GGA-PBEsol gives TiNbW2O8 in Cm, #8 a calculated VBM–CBM gap of 0.00 eV. rev-vdW-DF2 predicts that Rb2C6I in P-3m1, #164 has a calculated VBM–CBM gap of 0.00 eV. r²SCAN predicts that NiMn(BO3)2 in R-3, #148 has a calculated VBM–CBM gap of 1.82 eV. r2SCAN+U gives ilmenite-type MnSnO3 in R-3 a calculated VBM–CBM gap of 1.55 eV. In experiments on AgGa0.5In0.5Te2 (alloy, I-42d), the band gap is 1.16 eV (film, 295 K, optical absorption edge). G0W0 with spin-orbit coupling gives Ag2InGaTe4 in I-4, #82 a calculated VBM–CBM gap of 0.99 eV. In the lab, Ba2ScSbO6 (Fm-3m) shows a band gap of 4.2 eV (powder, diffuse reflectance). DD-r2SCANH with spin-orbit coupling gives double perovskite Ba2ScSbO6 a calculated VBM–CBM gap of 6.44 eV. r²SCAN gives Ba2SrWO6 in P21/c a calculated VBM–CBM gap of 3.40 eV. In the lab, LiLuF4 (I41/a) shows a band gap of 11.0 eV (scheelite). HSE gives scheelite-type lithium lutetium fluoride a calculated VBM–CBM gap of 10.16 eV.